Computed values

Crystal  Symmetry  System  Theory  Remark  Volume [Å³/atom]  lab value
hexagonal diamond Sn  P63/mmc  -  DFT-PBEsol  -  34.9  Sn (I41/amd): volume 27.06 Å³/atom (298 K, diffraction)
strontium ruthenium tin oxide Sr2RuSnO6  P4/mmm, tetragonal  at 4 GPa  PET-OMat-S (machine-learned potential)  not the ground state  12.9  -